We ran r2SCAN on Sr₂MnZnO₂S₂ [#8] and found that its unit-cell parameter a is 6.816 angstrom, its cell length b is 3.940 angstrom, its cell parameter along the c axis is 11.61 angstrom, its crystal density is 4.173 g/cm³, its mean nearest-neighbour distance is 2.157 angstrom and its cell angle beta (conventional cell) is 90.09 °.

When Nb6RhGa [Pm-3] is calculated with HSE03, the average DOS within approximately ±0.2 eV of the Fermi level is 0.961 states/eV per atom.

We ran PBEsol on Cs₂AuCl [#166] (remark: without LO-TO splitting) and found that its highest-frequency Γ mode without LO–TO splitting is 109 1/cm.

We ran r2SCAN on FeCoNi₂ [#123] (-2% (001) biaxial strain) and found that its unit-cell parameter a is 3.412 angstrom, its cell parameter along the c axis is 3.651 angstrom, its crystal density is 9.070 g/cm³, its mean nearest-neighbour distance is 2.413 angstrom, its shortest Fe–neighbor distance in the first coordination shell is 2.413 angstrom and its distance from Fe to its farthest first-shell neighbor is 2.499 angstrom.

We ran r²SCAN+SOC on Ta3MoSi2 [Cmmm] and found that its calculated band-gap energy is 0.00 eV.

We ran r2SCAN on Zn3SSeTe [Cm] (+1.12% shear strain between [001] and [010]) and found that its minimum optical phonon frequency ω_min at the Γ point (imaginary modes negative) is 63.26 1/cm, its orientationally averaged electronic relative permittivity ε_r,∞ is 6.636 and its direction-averaged n(0) is 2.576.

We ran PBE0 on NaAlAsH [P63mc] (at 9 GPa) and found that its volume is 15.6 Å3/atom.

When In₂GaAsP₂ [#8] is calculated with PBEsol, the volume is 22.2 Å3/atom.

When La₂O₃ [#132] is calculated with r2SCAN, the volume is 18.9 Å3/atom. Measurements on La2O3 (Ia-3) find a volume of 18.62 Å³/atom (diffraction).

When wurtzite InP [#186] (-0.8% (112̄0) biaxial strain) is calculated with PBEsol, the strain-induced change in total energy is 1.401 meV per atom and the half-trace of the in-plane stress tensor (compression negative) is -1.007 GPa.

When LiLa2AuO2Se2 [P-4m2] (+2.4% biaxial strain in the (001) plane, other dimensions held) is calculated with revPBE0, the calculated band-gap energy is 2.75 eV.

When Zr2SSe2Te [P3m1] is calculated with LDA (remark: without LO-TO splitting), the highest-frequency Γ mode without LO–TO splitting is 311 1/cm.

When SnHfSi₂O₈ [#12] is calculated with PBEsol (remark: without LO-TO splitting), the highest-frequency Γ mode without LO–TO splitting is 847 1/cm.

When In₃GaTe₂S₂ [#8] is calculated with r²SCAN+D3(BJ), the average bond length from S to its 3 closest atoms is 2.502 angstrom.

When AgCuAl6 [Fm-3m] is calculated with PBEsol (remark: without LO-TO splitting), the highest-frequency Γ mode without LO–TO splitting is 357 1/cm.

We ran WC on Ag₅Al [#123] (P = 1.5 GPa) and found that its volume is 16.2 Å3/atom.